At the PBEsol level, a V_Zr^0 center in a sheet of ZrTiI4 (simulation box of 36 atoms) shows an ionization potential of 4.20 eV.
According to PBEsol, tetragonal V3B2 (P4/mbm, tetragonal) has a volume of 9.6 Å³ per atom. Measurements on it find a volume of 10.02 Å³/atom (diffraction).
According to PET-OMat-S (machine-learned potential), the tetragonal Rh5Cu (101) surface (P4/mmm, tetragonal) (10.4-Å-thick slab) has a surface energy of 2.18 J/m².
According to r2SCAN, CoPdPt3Ni4 (Fmm2) has a net magnetic moment of 0.75 μB per atom.
At the evGW@r2SCAN level, a V_S^0 center (site 1 of 3) in orthorhombic Cd4Hg2S5Te (C222, orthorhombic) (simulation box of 24 atoms) shows a theoretical widest gap near the Fermi level of 2.103 eV and a theoretical gap between filled and empty levels of 2.103 eV.
At the PBEsol level, BaAu3Si (P21/m) shows a density of states within about 0.4 eV of the Fermi level of 0.372 states/eV per atom.
According to HISS, tetragonal TiRh2Al (I4/mmm, tetragonal) has a density of states within about 0.2 eV of the Fermi level of 0.203 states/eV per atom and a mean Fermi velocity of 7.897 10⁵ m/s.
At the MACE-MPA-0 (machine-learned potential) level, the orthorhombic SnGe3 (001) surface (Cmcm, orthorhombic) (d_slab = 8.3 Å, hydrogen termination) shows a surface energy relative to the bulk and H2 molecules of 0.339 J/m².
At the PET-MAD-S 1.6 (machine-learned potential) level, the monoclinic silicon (100) surface (C2/m, monoclinic) (d_slab = 12.0 Å, hydrogen termination) shows a surface energy relative to the bulk and H2 molecules of 0.110 J/m².
At the HISS level, the orthorhombic Ti2V2GaS8 (110) surface (Imm2, orthorhombic) (9.7-Å-thick slab) shows a largest spin moment on one atom of 2.290 μB.
According to r2SCAN+D3(BJ)-ATM+SOC, orthorhombic CsHg2InSe4 (I222, orthorhombic) has a mean electron effective mass of 0.31 electron masses.
At the HSE06 level, the monoclinic InGa3N2As2 (010) surface (Cm, monoclinic) (3.6-Å-thick slab) shows an electron affinity of 3.11 eV.